DFT results

K3SbS4 in Cmc21 / HSE06 hybrid DFT / calculated band gap 3.40 eV
beta-As2Te3 in R-3m / HSE06 hybrid DFT / calculated band gap 0.52 eV; vs lab value: As2Te3 (monoclinic, C2/m): band gap 1.0 eV (0 K)
trigonal Mg2ZnCl6 in P-31m, trigonal / r2SCAN+rVV10 / calculated band gap 5.38 eV
orthorhombic LuScIr in Pnma, orthorhombic / r2SCAN meta-GGA / calculated band gap 0.00 eV
hexagonal Re2TcB4C in P-6m2, hexagonal / r2SCAN meta-GGA / calculated band gap 0.00 eV
orthorhombic KNaRhH5 in Pmm2, orthorhombic / r2SCAN meta-GGA / calculated band gap 1.33 eV
monoclinic BiTaO4 (bismuth orthotantalate) in C2/c, monoclinic / HSE06 hybrid DFT / calculated band gap 4.11 eV; vs lab value: BiTaO4 (P-1): band gap 3.06 eV (powder, UV-vis diffuse reflectance)
InSiHS in P-3m1 / DD-RSH-CAM with spin-orbit coupling / calculated band gap 1.85 eV
CsGaO2 in C2/c / HSE06 hybrid DFT / calculated band gap 4.70 eV
orthorhombic NaAgTe in Pnma, orthorhombic / HSE06 hybrid DFT / calculated band gap 1.20 eV
orthorhombic Li2SrNF in Cmcm, orthorhombic / HSE06 hybrid DFT / calculated band gap 1.88 eV
triclinic NaTlB2S6 in P1, triclinic, start: r²SCAN / GW (G₀W₀@r2SCAN) / calculated band gap 3.40 eV
rhombohedral InGaS3 in R3m, rhombohedral / G0W0 with spin-orbit coupling / calculated band gap 2.61 eV; vs lab value: InGaS3 (P61): band gap 2.73 eV (imaging spectroscopic ellipsometry)
tetragonal ZrNb2 in I4/mmm, tetragonal / r2SCAN meta-GGA / calculated band gap 0.00 eV
tetragonal BeSO4 (beryllium sulphate) in I-4, tetragonal / HSE06 hybrid DFT / calculated band gap 9.14 eV
tetragonal TlSbS4 in P4/nbm, tetragonal / HSE06 hybrid DFT / calculated band gap 0.38 eV
AgMgInTe3 in Cm / HSE06 hybrid DFT / calculated band gap 1.24 eV
orthorhombic Hf3Mo2ReGe3 in Amm2, orthorhombic / r2SCAN meta-GGA / calculated band gap 0.00 eV
hexagonal AcNiSb in P63/mmc, hexagonal / r2SCAN meta-GGA / calculated band gap 0.00 eV
rhombohedral Tl3OCl in R-3, rhombohedral / HSE06 hybrid DFT / calculated band gap 1.68 eV
AgMoO2(AsO4) in P212121 / r2SCANh / calculated band gap 2.77 eV
monoclinic ordered LaIn0.5Ga0.5O3 in P21/c, monoclinic / r2SCAN meta-GGA / calculated band gap 3.99 eV
orthorhombic NaPtGe in Pnma, orthorhombic / r2SCAN meta-GGA / calculated band gap 0.00 eV
monoclinic YBi2S4Br in C2/m, monoclinic / r2SCAN+rVV10 / calculated band gap 1.99 eV
rhombohedral BaGeF6 (barium fluorogermanate) in R-3m, rhombohedral / HSE06 hybrid DFT / calculated band gap 8.63 eV
rhombohedral Rb3InN2 in R-3m, rhombohedral / DFT (PBE) / calculated band gap 0.60 eV
tetragonal Cs3PdH3 in P4/mmm, tetragonal / HSE06 hybrid DFT / calculated band gap 1.89 eV
monoclinic Na2B2O5 in C2, monoclinic / r2SCAN+rVV10 / calculated band gap 4.46 eV
Li2TeO3 in C2/c / an optimally tuned hybrid with spin-orbit coupling / calculated band gap 5.90 eV
tetragonal Pt2CdGa in P4/mmm, tetragonal / r2SCAN meta-GGA / calculated band gap 0.00 eV
LaPSe in P21/m / r2SCAN meta-GGA / calculated band gap 0.70 eV
trigonal KSnP in P3m1, trigonal / DD-RSH-CAM with spin-orbit coupling / calculated band gap 1.65 eV